Calculated properties

Compound & Space group & Case & experiment & Theory & Remark & Result \\
\hline
cubic SrFeO$_{3}$ & - & biaxial ε$_{∥}$ = -1.5%, (110) plane & SrFeO3 (Pm-3m): band gap 0.0 eV (film, ellipsometry) & hybrid DFT (HSE06) & - & calculated bandgap 0.0 eV \\
triclinic ZnHgIn$_{2}$F$_{10}$ & No. 2 & - & - & DFT (r2SCAN) & without LO-TO splitting & ω$_{max}$(Γ) 571 cm^-1 \\
tetragonal VMo$_{3}$Cu$_{4}$Al$_{4}$ & No. 107 & at a pressure of 8 GPa & - & DFT (r2SCAN) & - & min. optical phonon freq. at Γ (imag. as negative) 16.24 cm^-1 \\
orthorhombic CuCrO$_{2}$ & No. 63 & +1.5% axial strain in the [100] direction & unstrained CuCrO2 (R-3m): volume 10.91 Å³/atom (diffraction) & DFT (r2SCAN) & - & cell volume per atom 11 Å³/atom \\
tetragonal Ti$_{4}$Co$_{2}$Al$_{3}$Ga$_{3}$ & No. 139 & - & - & PET-OMat-S (machine-learned potential) & - & ΔH$_{f}$ -0.4 eV per atom \\
orthorhombic InAl$_{4}$As$_{4}$Sb & No. 44 & - & - & vdW-DF3-opt1 & - & calculated minimum direct band gap 0.818 eV \\
ZrMoZn4 & F-43m & - & - & DFT (PBEsol) & - & min. optical phonon freq. at Γ (imag. as negative) 99.95 cm^-1; electron-phonon mass enhancement parameter λ 0.189; electronic mean free path ℓ at room temperature 8.199 nm \\
trigonal Zn$_{3}$Se$_{2}$Te & No. 156 & - & - & PET-OMat-S (machine-learned potential) & - & cell volume per atom 26 Å³/atom \\
tetragonal CaMg$_{2}$Ag$_{2}$ & No. 139 & biaxial ε$_{∥}$ = +2%, (100) plane & - & hybrid DFT (HSE06) & - & density of states within about 0.2 eV of the Fermi energy 0.404 states/eV per atom \\
monoclinic Rh$_{3}$CoGa$_{2}$ & No. 10 & - & - & hybrid DFT (HSE06) & - & calculated bandgap 0.0 eV \\
tetragonal Cs$_{2}$Na$_{2}$SeTe & No. 99 & - & - & DFT (r2SCAN) & - & cell volume per atom 37 Å³/atom \\
orthorhombic Rb$_{5}$ClI$_{4}$ & No. 71 & - & - & PET-MAD-S 1.6 (machine-learned potential) & - & ΔH$_{f}$ -1.9 eV per atom \\
triclinic SrCu$_{2}$SiSSe$_{3}$ & No. 1 & - & - & DD-r2SCANH & - & calculated bandgap 2.4 eV \\
trigonal ZrTi$_{2}$Pt$_{3}$Si$_{3}$ & No. 156 & - & - & DFT (PBEsol) & - & calculated minimum direct band gap 1.372 eV \\
monoclinic SnTa$_{2}$S$_{4}$Se$_{2}$ & No. 12 & - & - & HISS & - & calculated bandgap 0.0 eV \\
monoclinic Mg$_{4}$CdZnO$_{6}$ & No. 12 & - & - & DFT (PBEsol) & - & ΔH$_{f}$ -2.2 eV per atom \\